Simulation summary

When YAgS$_2$ (I4$_1$/amd, tetragonal) is calculated with optB88-vdW (remark: without LO-TO splitting), the highest Γ-point phonon frequency is 286 cm-1.

We ran HSE06 on Co$_2$LaSi (R-3m, rhombohedral) (remark: without LO-TO splitting) and found that its highest Γ-point phonon frequency is 364 cm-1.

When Na$_2$POF$_5$ (Imm2, orthorhombic) is calculated with r²SCAN (remark: without LO-TO splitting), the highest Γ-point phonon frequency is 1075 cm-1.

We ran PET-OMat-S (machine-learned potential) on PbZn$_2$BeTe$_4$ (P-42m, tetragonal) (remark: without LO-TO splitting) and found that its highest Γ-point phonon frequency is 363 cm-1.

When PtS (P4$_2$/mmc, tetragonal) (sheared by +0.75% between the [110] and [001] axes) is calculated with BEEF-vdW (remark: without LO-TO splitting), the highest Γ-point phonon frequency is 439 cm-1.

We ran MACE-MPA-0 (machine-learned potential) on Ga$_2$In$_2$AsP$_2$Sb (P2, monoclinic) ((100) biaxial strain, ε$_∥$ = +2%, ε$_⊥$ = 0) (remark: without LO-TO splitting) and found that its highest Γ-point phonon frequency is 293 cm-1.

When VSi$_2$ (Fddd, orthorhombic) ((100) biaxial strain, ε = -1%) is calculated with HSE06 (remark: without LO-TO splitting), the highest Γ-point phonon frequency is 522 cm-1.

When AlZn$_3$Pd$_4$ (I4/mmm, tetragonal) is calculated with HSE06 (remark: without LO-TO splitting), the highest Γ-point phonon frequency is 269 cm-1.

When PdTiGe (P6$_3$/mmc, hexagonal) is calculated with PBEsol (remark: without LO-TO splitting), the highest Γ-point phonon frequency is 258 cm-1.

We ran rigid-ion Morse (force field) on TiMgO$_3$ (Cmcm, orthorhombic) (remark: without LO-TO splitting) and found that its highest Γ-point phonon frequency is 789 cm-1. Experimentally, TiMgO3 (R-3) has a highest zone-centre phonon of 714 cm⁻¹ (powder, 293 K, Raman spectroscopy).

We ran PBEsol on MgSc2Co2 (Immm) (at 1.5 GPa) (remark: without LO-TO splitting) and found that its highest Γ-point phonon frequency is 345 cm-1.

When ZnPt$_2$Ru (I-4m2, tetragonal) is calculated with PBEsol (remark: without LO-TO splitting), the highest Γ-point phonon frequency is 222 cm-1.

We ran r²SCAN on Zr2RuIn (P4/mmm) (remark: without LO-TO splitting) and found that its highest Γ-point phonon frequency is 209 cm-1.

We ran r2SCAN+D3(BJ) on Sn$_3$Se$_4$Te$_2$ (P3m1, trigonal) (under an applied pressure of 3 GPa) (remark: without LO-TO splitting) and found that its highest Γ-point phonon frequency is 248 cm-1.

We ran HSE06 on PbZnAg$_2$Se$_4$ (I-42m, tetragonal) (under an applied pressure of 3 GPa) (remark: without LO-TO splitting) and found that its highest Γ-point phonon frequency is 228 cm-1.

When Ag$_3$Pd$_2$ (R-3m, rhombohedral) is calculated with PET-OMat-S (machine-learned potential) (remark: without LO-TO splitting), the highest Γ-point phonon frequency is 182 cm-1.